Computed values

orthorhombic MoN (Pnma), uniaxially strained by -2.4% along [001]
functional: r2SCAN meta-GGA
DOS near EF (about ±0.2 eV): 0.373 states/eV per atom
strain-induced change in total energy: 8.057 meV atom⁻¹
uniaxial stress σ (positive in tension): -10.59 GPa

triclinic C10H8Cl2AgI2N2 (P-1)
functional: r2SCAN+D3(BJ)
remark: doubtful
longest center-to-vertex distance in the Cl coordination polyhedron: 2.835 Å

W, uniaxially strained by -1.5% along [110]
functional: EAM (force field)
volume: 15.4 Å^3/atom
expt.: unstrained W (Im-3m): volume 15.85 Å³/atom (diffraction)

Mn3MoO6 (R-3)
functional: r2SCAN+rVV10
volume: 11.4 Å^3/atom

orthorhombic W3C (Pnma)
functional: PET-OMat-S (machine-learned potential)
remark: without LO-TO splitting
highest optical phonon frequency at Γ: 607 cm⁻¹

tetragonal Ag2ScGaS4 (I-42m)
functional: MACE-MPA-0 (machine-learned potential)
remark: without LO-TO splitting
highest optical phonon frequency at Γ: 298 cm⁻¹

NbTiSn2Se8 (C2/m)
functional: PET-OMat-S (machine-learned potential)
compression modulus: 29 GPa

hexagonal TiPtGa (P6_3/mmc)
functional: r2SCAN meta-GGA
DOS near EF (about ±0.2 eV): 0.564 states/eV per atom
Hill shear modulus: 64.80 GPa
modulus of elasticity (Hill average): 173.4 GPa
elastic stiffness c11: 327.8 GPa
elastic stiffness c12: 164.4 GPa
elastic stiffness c13: 102.2 GPa

RbCu2Zn2As3 (P-4m2)
functional: PET-OMat-S (machine-learned potential)
compression modulus: 37 GPa

CO2 (Pbcn)
functional: PET-MAD-S 1.6+D3(BJ) (machine-learned potential)
volume: 14.5 Å^3/atom
expt.: CO2 (Pa-3): volume 14.82 Å³/atom (150 K, diffraction)

monoclinic TiMo3W2PtAl (Pm)
functional: r2SCAN meta-GGA
cell length a: 4.972 Å
unit-cell edge length b: 4.984 Å
unit-cell edge length c: 4.990 Å
crystal density: 12.43 g/cc
average nearest-neighbor distance: 2.541 Å
conventional unit cell angle β: 90.10 deg

YInS2 (R-3m)
functional: DFT (PBEsol)
compression modulus: 48 GPa

tetragonal CeRuBiO (P4/nmm)
functional: MS1
volume: 20.0 Å^3/atom

CoIrSb2O8 (P-1)
functional: r2SCAN meta-GGA
volume: 11.2 Å^3/atom

orthorhombic Rb2AgP (Cmcm)
functional: HSE06 hybrid DFT
calculated min. direct gap: 1.837 eV

Ba3PtPd8 (R-3m)
functional: PET-OMAD-S (machine-learned potential)
Hill shear modulus: 34.55 GPa
modulus of elasticity (Hill average): 92.82 GPa
elastic stiffness c11: 137.7 GPa
elastic stiffness c12: 78.78 GPa
elastic stiffness c13: 71.52 GPa
elastic stiffness c33: 172.9 GPa